First-principles data

PET-OMAD-S (machine-learned potential) gives a neutral missing Te atom (site 1 of 2) in ordered CdS<sub>0.4</sub>Te<sub>0.6</sub> (space group Imm2, no. 44) (30-atom cell, chemical potentials of the pure elements) a formation energy of 2.19 eV. LDA gives the InAl<sub>2</sub>Sb<sub>3</sub> (010) surface (space group Imm2, no. 44) (t<sub>film</sub> = 13.3 Å) (remark: doubtful: it includes the strain energy of another functional's geometry) a surface energy of 0.72 J/m². HSE06 predicts that the (110) surface of NiCu4Al5 (space group P4/mmm) (8.3 Å film) (remark: doubtful: it includes the strain energy of another functional's geometry) has a surface energy of 0.95 J/m². PBEsol gives the CaScZnGa (110) surface (space group F-43m, no. 216) (t<sub>film</sub> = 7.3 Å) a work function of 3.58 eV. r²SCAN+rVV10 predicts that neutral Hf on the Bi site in MgHfNi<sub>2</sub>Bi<sub>2</sub> (space group Fdd2, no. 43) (24-site supercell) has a computed gap between filled and empty levels of 0.000 eV. HSE06+D3(BJ) gives BiI (space group P-1, no. 2) a computed widest gap near the Fermi level of 1.162 eV and a computed gap between filled and empty levels of 1.162 eV. Experimentally, BiI (C2/m) has a band gap of 0.14 eV (ARPES on cleaved). r2SCAN gives ordered Ga<sub>0.75</sub>Al<sub>0.25</sub>As (space group Fmm2, no. 42) a hole mass (harmonic mean over directions) of 0.161 m_e. rVV10 predicts that a neutral Se self-interstitial in Ta<sub>2</sub>W<sub>2</sub>S<sub>3</sub>Se<sub>5</sub> (space group Pm, no. 6) (24-atom cell, chemical potentials of the pure elements) (remark: doubtful: the cells may differ in a second way, such as a distortion that only some of them made, so their differences needn't come from the stated change) has a formation energy of 2.12 eV. r2SCAN predicts that a neutral H self-interstitial in Cs<sub>5</sub>HF<sub>4</sub> (space group I4/m, no. 87) (30-site supercell) has a net spin moment of the cell of 1 μB and a largest spin moment on one atom of 0.033 μB. HSE06 gives the (001) surface of CsAlTe2 (space group C2/c) (11.9 Å film) a computed band gap of 3.05 eV. r2SCAN predicts that P replacing Se (site 5 of 5) in Mg<sub>2</sub>Cd<sub>4</sub>Se<sub>5</sub>Te (space group P1, no. 1) (1 out of 20) has a substitution energy of 2.59 eV. PBEsol gives Cu replacing Zn (site 1 of 2) in Mg<sub>3</sub>CdZn<sub>2</sub>O<sub>6</sub> (space group Pmm2, no. 25) (1 out of 8) (remark: doubtful) a computed widest gap near the Fermi level of 0.376 eV. LDA predicts that the (101) surface of YScAg4 (space group P4/mmm) (10.0 Å film) (remark: doubtful: it includes the strain energy of another functional's geometry) has a surface energy of 1.69 J/m². rVV10 gives a neutral S self-interstitial in NbW<sub>3</sub>S<sub>7</sub>Se (space group Cm, no. 8) (24-site supercell) (remark: doubtful: the cells may differ in a second way, such as a distortion that only some of them made, so their differences needn't come from the stated change) a density of states within about 0.4 eV of the Fermi level of 0.257 states/eV per atom. HISS gives a film, in (001) orientation, of Co<sub>5</sub>Ni<sub>2</sub> (~11 Å slab cut parallel to {210} of the cubic parent structure, with Fe occupying the outermost Co sites) (remark: doubtful: the run may have ended in a false, metastable or unconverged electronic or spin state) a work function of 3.71 eV. MACE-MPA-0 (machine-learned potential) gives Ru<sub>2</sub>Cu<sub>3</sub>Al<sub>5</sub> (space group C2/m, no. 12) a bulk modulus of 127 GPa. r2SCAN gives a neutral Al vacancy in Sc2Co3Al (space group R-3m) (24-atom cell) a spin polarisation near the Fermi level of -31.14 %, a net spin moment of the cell of 11.64 μB and a largest spin moment on one atom of 1.533 μB. HISS predicts that the HgZnSSe (110) surface (space group P222<sub>1</sub>, no. 17) (t<sub>film</sub> = 16.3 Å) has an ionization potential of 6.43 eV. HSE06 gives P replacing N (next to 3 B) in AlB<sub>4</sub>N<sub>5</sub> (space group Imm2, no. 44) (1 out of 25) a computed widest gap near the Fermi level of 4.112 eV and a computed gap between filled and empty levels of 4.112 eV. HSE06 predicts that the Sc<sub>5</sub>Sb<sub>4</sub>S (110) surface (space group I4/mmm, no. 139) (t<sub>film</sub> = 8.6 Å) has a work function of 3.82 eV. HISS predicts that a 2D sheet of In<sub>8</sub>Te<sub>2</sub>Se<sub>3</sub>S<sub>3</sub> (space group Cm, no. 8) (1L nanosheet) has a mean electron effective mass of 0.22 electron masses. HSE06 gives the MgSn<sub>4</sub>Te<sub>5</sub> (11-20) surface (space group R-3m, no. 166) (t<sub>film</sub> = 8.8 Å) a computed smallest direct gap of 1.489 eV. r2SCAN gives a neutral missing Rh atom in RhCo<sub>4</sub>Ga<sub>5</sub> (space group P4/mmm, no. 123) (40-atom cell, chemical potentials of the pure elements) a formation energy of 1.31 eV. MS-B86bl predicts that Ir2Pt (space group I4/mmm) has a density of states within about 0.2 eV of the Fermi level of 1.191 states/eV per atom and a mean Fermi velocity of 4.914 10⁵ m/s.